First-principles data

monoclinic C2N2O6S2 (space group C2/c), P = 6 GPa | rVV10 | lowest zone-center optical phonon frequency (negative if imaginary): 80.63 cm⁻¹
rhombohedral ZnInPTe (space group R3m) | GGA-PBEsol | single-crystal elastic constant C33: 108.3 GPa | single-crystal elastic constant C44: 22.67 GPa | Hill-averaged Poisson ratio: 0.297 | aggregate compressional wave velocity VP: 4.236 km/s | polycrystalline shear wave velocity: 2.277 km/s | Debye temperature from elastic wave velocities: 253.9 K
monoclinic C6H9N3Te2 (space group P21) | HSE06+D3 | average distance from the Te site to its first coordination shell: 2.071 Å
tetragonal BaCoO2H (space group P4/mmm) | DFT-LDA | magnetic moment per atom: 0.4 μB/atom
tetragonal PrRuSi (space group P4/nmm) | GGA-PBEsol | volume per atom: 19 Å³/atom; vs lab value: volume = 20.15 Å³/atom (diffraction)
Ir2CoPt (space group P4mm), spins parallel | GGA-PBEsol | lattice parameter a: 2.692 Å | lattice constant c: 7.421 Å | ρ: 19.71 g/cc | mean distance to the closest neighbouring atom: 2.610 Å
ScNb4Fe5 (space group P4/mmm), +1.2% uniaxial strain along [100] | PBEsol+DMFT | largest paramagnetic-state d-shell local moment at long times: 0.976 μB | maximum short-time (τ = 0) d-shell moment: 1.913 μB | quasiparticle mass renormalisation: 2.079
C22H15F2O6P (space group P1) | rVV10 | volume per atom: 11 Å³/atom